When tetragonal Ni₉PtFeMn [P4mm, #99] is calculated with PET-OMat-S (machine-learned potential), the shear modulus (VRH average) is 89.05 GPa, the Young's modulus E in the Hill approximation is 230.2 GPa, the C11 is 256.1 GPa, the C12 is 150.9 GPa, the C13 is 148.7 GPa and the C33 is 258.0 GPa.
We ran PBEsol on orthorhombic NbKO₃ (uniaxial strain ε = +2% along [100]) and found that its theoretical minimum vertical band gap is 2.769 eV.
When monoclinic Al₅Co₂Pt₃ [C2/m, #12] is calculated with PBE, the near-Fermi-level density of states (DOS, window half-width ≈ 0.2 eV) is 0.429 states/eV per atom.
We ran revPBE on fcc Ni and found that its near-Fermi-level density of states (DOS, window half-width ≈ 0.2 eV) is 1.580 states/eV per atom, its mean Fermi speed is 2.960 10⁵ m/s, its electron spin polarization in an energy window around E_F is -78.71 %, its maximum site-projected spin moment is 0.671 Bohr magnetons, its direction-averaged ω_p is 7.261 eV and its orientation-averaged ρλ product is 4.021 10⁻¹⁶ Ω m². Experimentally, Ni (Fm-3m) has an ordered moment of 0.62 μB (for Ni, neutron scattering) and a plasma energy of 4.88 eV (Drude fit by eye to infrared optical constants). Experimentally, Ni (Fm-3m) has a product of resistivity and mean free path of 18.3 10⁻¹⁶ Ω m² (film, 295 K, by Fuchs' model, Fuchs-Sondheimer fit of resistivity against thickness).
When WHfS4 [I-4] is calculated with PBE, the V/N is 26 Å³ per atom.
We ran PBE on orthorhombic Ni₄Fe₂Sr₃P₆ [Immm, #71] and found that its E_form is -0.8 eV/atom.
When Sc5InN6 [C2/m] is calculated with SCAN (remark: doubtful: it includes the strain energy of another functional's geometry), the E_form is -1.8 eV/atom.
We ran HSE06@PBE on trigonal SnZrO₄ [P-3m1, #164] (biaxial ε_∥ = +1.5%, (0001) plane) and found that its theoretical energy gap is 3.3 eV.
When tetragonal SrHCl [P4/nmm, #129] is calculated with HSE06@PBE, the theoretical energy gap is 5.1 eV.
We ran LDA on tetragonal Ga₂AsBi [P-4m2, #115] (at 1 gigapascals) and found that its near-Fermi-level density of states (DOS, window half-width ≈ 0.2 eV) is 0.396 states/eV per atom and its mean Fermi speed is 10.52 10⁵ m/s.
We ran PBE on monoclinic PbGeSi₄N₈ [Pm, #6] and found that its m_h* (harmonic average over directions) is 1.576 mₑ.
We ran PBEsol on cubic ordered Mg₀.₇₅Cd₀.₂₅O [Pm-3m, #221] (biaxial ε_∥ = -2%, (001) plane) and found that its static dielectric constant ε_0 is 21.
We ran PBE on a nanosheet of MoS₂ (same cell size and shape as TaS₂) and found that its electron affinity χ is 5.0 eV.
We ran PBEsol on pyrochlore Ta₂Cd₂O₇ (+4.5% biaxial (110) strain at constant perpendicular cell length) and found that its mean nearest-neighbor separation is 2.082 Å, its shortest center-to-vertex distance in the O coordination polyhedron is 1.961 Å and its distance from O to its farthest first-shell neighbor is 2.354 Å.
We ran PBEsol on orthorhombic Zn₂CaS₂Se [Imm2, #44] and found that its θ_D^el is 199.2 K.
When Cu2AlGaO4 [P-3m1] (at 3 GPa) is calculated with HSEsol, the theoretical minimum vertical band gap is 4.006 eV.
When rhombohedral Zn₃TeO₆ [R3, #146] is calculated with MACE-MPA-0 (machine-learned potential), the V/N is 11 Å³ per atom. As measured, Zn3TeO6 (C2/c) has a volume of 11.32 Å³/atom (293 K, diffraction).
When monoclinic VWO₄ [P2/m, #10] (uniaxial strain ε = +0.75% along [001]) is calculated with PBE, the V/N is 11 Å³ per atom.
We ran MACE-MPA-0 (machine-learned potential) on tetragonal TaRuSr₂O₆ [P4/mmm, #123] and found that its E_form is -2.6 eV/atom.
We ran r2SCAN on WMo2ReS8 [P3m1] and found that its magnetization M is 0.1 μB/atom.
When orthorhombic Al₄NiRh₂Ir [Pmm2, #25] is calculated with PBEsol, the E_form is -0.9 eV/atom.
We ran LDA on NiAs-type BiNi (+1.6% biaxial (11-20) strain at constant perpendicular cell length) and found that its near-Fermi-level density of states (DOS, window half-width ≈ 0.2 eV) is 0.674 states/eV per atom.
We ran WC on trigonal ZrNbSiO₆ [P3m1, #156] and found that its near-Fermi-level density of states (DOS, window half-width ≈ 0.2 eV) is 0.632 states/eV per atom.
When tetragonal ZnSnO₂ [P4mm, #99] is calculated with HSE06@PBE, the theoretical minimum vertical band gap is 2.587 eV.
We ran r2SCAN+rVV10 on rhombohedral SnGeO₃ [R32, #155] and found that its theoretical energy gap is 0.5 eV.
When Ti3NbO8 [P2/m] (-1.5% biaxial strain in the (100) plane) is calculated with PBE, the V/N is 11 Å³ per atom.
When orthorhombic BC₂As [Pmm2, #25] (biaxial ε_∥ = -1%, (100) plane) is calculated with PBEsol (remark: without LO-TO splitting), the highest Γ-point phonon frequency is 1000 cm^-1.
When Pb2TiSnO6 [I4mm] (+1% uniaxial strain along [100]) is calculated with SevenNet-l3i5 (machine-learned potential), the V/N is 14 Å³ per atom.
We ran PBE+D2 on orthorhombic PdFe₂Mn [Pmmm, #47] (same cell size and shape as MnFe₂Ni) (remark: doubtful) and found that its magnetization M is 0.6 μB/atom.
When tetragonal CuPbS₂ [P4/mmm, #123] is calculated with LDA, the V/N is 20 Å³ per atom.
When hexagonal Mg₃SeTe₂ [P-6m2, #187] is calculated with PBEsol, the V/N is 24 Å³ per atom.
We ran LDA on tetragonal ordered PbZr₀.₅Ti₀.₅O₃ [P4/mmm, #123] (at 5 gigapascals) and found that its m_h* (harmonic average over directions) is 0.405 mₑ.